{"compound": "rock salt PbSe", "method": "DFT-PBEsol", "isotropic aggregate V_P [km s⁻¹]": 3.348, "shear sound speed (polycrystalline) [km s⁻¹]": 1.905, "Debye temperature Θ_D from the average sound velocity [K]": 203.6, "experiment": "longitudinal speed of sound = 3200 m/s (300 K, ultrasonic pulse-echo), transverse speed of sound = 1760 m/s (NaCl type), Debye temperature = 153 K (rock salt, ceramic, calorimetric, low-temperature heat capacity)"}
{"compound": "GaAlIn4N6", "space_group": "Cm, monoclinic", "method": "r²SCAN+D3(BJ)-ATM", "isotropic aggregate V_P [km s⁻¹]": 6.316, "shear sound speed (polycrystalline) [km s⁻¹]": 3.342, "Debye temperature Θ_D from the average sound velocity [K]": 464.0}
{"compound": "GaAl5P3As3", "space_group": "Cm, monoclinic", "method": "GFN1-xTB (tight binding)", "isotropic aggregate V_P [km s⁻¹]": 5.812, "shear sound speed (polycrystalline) [km s⁻¹]": 3.164, "Debye temperature Θ_D from the average sound velocity [K]": 377.0}
{"compound": "GaIn3SbP3", "space_group": "R3m, rhombohedral", "method": "PET-OMat-S (machine-learned potential)", "isotropic aggregate V_P [km s⁻¹]": 4.395, "shear sound speed (polycrystalline) [km s⁻¹]": 2.464, "Debye temperature Θ_D from the average sound velocity [K]": 271.2}
{"compound": "Cd4S2TeSe", "space_group": "I-42m, tetragonal", "method": "DFT-PBEsol", "isotropic aggregate V_P [km s⁻¹]": 3.708, "shear sound speed (polycrystalline) [km s⁻¹]": 1.698, "Debye temperature Θ_D from the average sound velocity [K]": 188.0}
{"compound": "zinc-blende InSb", "space_group": "F-43m", "method": "DFT-PBE", "remark": "doubtful", "isotropic aggregate V_P [km s⁻¹]": 3.232, "shear sound speed (polycrystalline) [km s⁻¹]": 1.617, "Debye temperature Θ_D from the average sound velocity [K]": 162.3, "experiment": "longitudinal speed of sound = 3.4 km/s, transverse speed of sound = 1.91 km/s (293 K), Debye temperature = 203 K"}
{"compound": "Cd4STe2Se", "space_group": "Pmm2, orthorhombic", "method": "DFT (LDA)", "isotropic aggregate V_P [km s⁻¹]": 3.575, "shear sound speed (polycrystalline) [km s⁻¹]": 1.639, "Debye temperature Θ_D from the average sound velocity [K]": 178.5}
{"compound": "GaAlIn4Sb6", "space_group": "Pm, monoclinic", "method": "MACE-MPA-0 (machine-learned potential)", "isotropic aggregate V_P [km s⁻¹]": 3.639, "shear sound speed (polycrystalline) [km s⁻¹]": 1.922, "Debye temperature Θ_D from the average sound velocity [K]": 197.6}
{"compound": "zinc-blende InP", "space_group": "F-43m", "method": "DFT-PBE", "isotropic aggregate V_P [km s⁻¹]": 4.742, "shear sound speed (polycrystalline) [km s⁻¹]": 2.633, "Debye temperature Θ_D from the average sound velocity [K]": 293.7, "experiment": "longitudinal speed of sound = 5.13 km/s (zincblende, 300 K), transverse speed of sound = 3.1 km/s, Debye temperature = 321 K (zincblende, 0 K)"}
{"compound": "zinc blende CdO", "method": "DFT-PBEsol", "isotropic aggregate V_P [km s⁻¹]": 4.380, "shear sound speed (polycrystalline) [km s⁻¹]": 1.525, "Debye temperature Θ_D from the average sound velocity [K]": 203.5, "experiment": "CdO (cubic, Fm-3m): Debye temperature = 415 K"}
{"compound": "SnZrBa2O6", "space_group": "Fm-3m, cubic", "method": "rigid-ion Morse (force field)", "isotropic aggregate V_P [km s⁻¹]": 6.625, "shear sound speed (polycrystalline) [km s⁻¹]": 3.792, "Debye temperature Θ_D from the average sound velocity [K]": 515.6}
{"compound": "Ta4N4Se3S", "space_group": "I4mm, tetragonal", "method": "DFT-PBEsol", "isotropic aggregate V_P [km s⁻¹]": 5.174, "shear sound speed (polycrystalline) [km s⁻¹]": 2.447, "Debye temperature Θ_D from the average sound velocity [K]": 345.3}
{"compound": "L10 PdAg", "space_group": "P4/mmm, tetragonal", "method": "DFT-PBE", "isotropic aggregate V_P [km s⁻¹]": 4.057, "shear sound speed (polycrystalline) [km s⁻¹]": 1.903, "Debye temperature Θ_D from the average sound velocity [K]": 250.8}
{"compound": "GaB3Sb2P2", "space_group": "Cmm2, orthorhombic", "method": "MACE-MPA-0 (machine-learned potential)", "remark": "doubtful: it relaxed to a cell whose proportions differ from the given one's by over 8%", "isotropic aggregate V_P [km s⁻¹]": 5.506, "shear sound speed (polycrystalline) [km s⁻¹]": 2.712, "Debye temperature Θ_D from the average sound velocity [K]": 354.2}
{"compound": "zinc blende Si0.5Ge0.5", "method": "PET-OMat-S (machine-learned potential)", "isotropic aggregate V_P [km s⁻¹]": 6.133, "shear sound speed (polycrystalline) [km s⁻¹]": 3.736, "Debye temperature Θ_D from the average sound velocity [K]": 438.7}
{"compound": "InGa3Al4P6As2", "space_group": "Cm", "method": "PET-OMAD-S (machine-learned potential)", "isotropic aggregate V_P [km s⁻¹]": 5.843, "shear sound speed (polycrystalline) [km s⁻¹]": 3.222, "Debye temperature Θ_D from the average sound velocity [K]": 384.3}
{"compound": "ordered CoAl0.75Ga0.25", "space_group": "Im-3m, cubic", "method": "DFT-r2SCAN", "isotropic aggregate V_P [km s⁻¹]": 7.206, "shear sound speed (polycrystalline) [km s⁻¹]": 4.215, "Debye temperature Θ_D from the average sound velocity [K]": 619.9}
{"compound": "ordered In0.75Ga0.25P", "space_group": "P-43m, cubic", "method": "DFT-PBE", "isotropic aggregate V_P [km s⁻¹]": 4.947, "shear sound speed (polycrystalline) [km s⁻¹]": 2.783, "Debye temperature Θ_D from the average sound velocity [K]": 315.3}
{"compound": "KCsSe3", "space_group": "Cmc21, orthorhombic", "method": "DFT-PBE", "isotropic aggregate V_P [km s⁻¹]": 2.310, "shear sound speed (polycrystalline) [km s⁻¹]": 1.288, "Debye temperature Θ_D from the average sound velocity [K]": 128.9}
{"compound": "SnTiCd2O6", "space_group": "R3, rhombohedral", "method": "DFT-PBEsol", "isotropic aggregate V_P [km s⁻¹]": 5.755, "shear sound speed (polycrystalline) [km s⁻¹]": 2.689, "Debye temperature Θ_D from the average sound velocity [K]": 389.0}
{"compound": "zinc blende ZnS", "method": "Stillinger-Weber (force field)", "isotropic aggregate V_P [km s⁻¹]": 5.135, "shear sound speed (polycrystalline) [km s⁻¹]": 2.308, "Debye temperature Θ_D from the average sound velocity [K]": 286.8, "experiment": "longitudinal speed of sound = 5.36 km/s (sphalerite), transverse speed of sound = 2.56 km/s (sphalerite, mean value for mineral), Debye temperature = 315 K (cubic, 300 K)"}
{"compound": "GaIn4P2As3", "space_group": "Imm2, orthorhombic", "method": "PET-OMat-S (machine-learned potential)", "isotropic aggregate V_P [km s⁻¹]": 4.334, "shear sound speed (polycrystalline) [km s⁻¹]": 2.453, "Debye temperature Θ_D from the average sound velocity [K]": 270.5}
{"compound": "S", "space_group": "Pm-3m, cubic", "method": "PET-OMat-S (machine-learned potential)", "isotropic aggregate V_P [km s⁻¹]": 6.269, "shear sound speed (polycrystalline) [km s⁻¹]": 2.753, "Debye temperature Θ_D from the average sound velocity [K]": 358.3, "experiment": "S (α, orthorhombic, Fddd): Debye temperature = 527 K (298 K)"}
{"compound": "B1 NaBr", "method": "PET-MAD-S 1.6 (machine-learned potential)", "isotropic aggregate V_P [km s⁻¹]": 3.538, "shear sound speed (polycrystalline) [km s⁻¹]": 2.051, "Debye temperature Θ_D from the average sound velocity [K]": 227.7, "experiment": "longitudinal speed of sound = 3.33 km/s (298 K), transverse speed of sound = 1.885 km/s (298 K), Debye temperature = 225 K (cubic, single crystal)"}
{"compound": "zinc blende GaAs", "space_group": "F-43m, cubic", "method": "DFT-r2SCAN", "isotropic aggregate V_P [km s⁻¹]": 5.112, "shear sound speed (polycrystalline) [km s⁻¹]": 2.997, "Debye temperature Θ_D from the average sound velocity [K]": 348.3, "experiment": "longitudinal speed of sound = 5.09 km/s (298 K), transverse speed of sound = 3.35 km/s (300 K), Debye temperature = 344 K (cubic)"}
{"compound": "InAl7Sb7As", "space_group": "Cm, monoclinic", "method": "PET-OMAD-S (machine-learned potential)", "isotropic aggregate V_P [km s⁻¹]": 4.458, "shear sound speed (polycrystalline) [km s⁻¹]": 2.506, "Debye temperature Θ_D from the average sound velocity [K]": 270.6}
{"compound": "InGa2Al3As4P2", "space_group": "P1", "method": "MACE-MPA-0+D3(BJ) (machine-learned potential)", "isotropic aggregate V_P [km s⁻¹]": 5.584, "shear sound speed (polycrystalline) [km s⁻¹]": 2.945, "Debye temperature Θ_D from the average sound velocity [K]": 346.1}
{"compound": "ordered Mg0.75Cd0.25O", "space_group": "P-43m, cubic", "method": "DFT-PBEsol", "isotropic aggregate V_P [km s⁻¹]": 6.439, "shear sound speed (polycrystalline) [km s⁻¹]": 3.042, "Debye temperature Θ_D from the average sound velocity [K]": 434.6}
{"compound": "cubic perovskite CdCsCl3", "method": "DFT-PBEsol", "isotropic aggregate V_P [km s⁻¹]": 3.735, "shear sound speed (polycrystalline) [km s⁻¹]": 1.986, "Debye temperature Θ_D from the average sound velocity [K]": 216.9}
{"compound": "zinc blende InAs", "space_group": "F-43m, cubic", "method": "MACE-MPA-0 (machine-learned potential)", "isotropic aggregate V_P [km s⁻¹]": 3.881, "shear sound speed (polycrystalline) [km s⁻¹]": 1.966, "Debye temperature Θ_D from the average sound velocity [K]": 211.8, "experiment": "longitudinal speed of sound = 4.2 km/s, transverse speed of sound = 2.35 km/s, Debye temperature = 248 K"}
{"compound": "Sr3BaF4Cl4", "space_group": "I4mm, tetragonal", "method": "DFT-PBE", "isotropic aggregate V_P [km s⁻¹]": 4.265, "shear sound speed (polycrystalline) [km s⁻¹]": 2.271, "Debye temperature Θ_D from the average sound velocity [K]": 272.2}
{"compound": "Si3As4", "space_group": "P-43m", "method": "PET-OMAD-S (machine-learned potential)", "isotropic aggregate V_P [km s⁻¹]": 5.198, "shear sound speed (polycrystalline) [km s⁻¹]": 3.093, "Debye temperature Θ_D from the average sound velocity [K]": 368.8}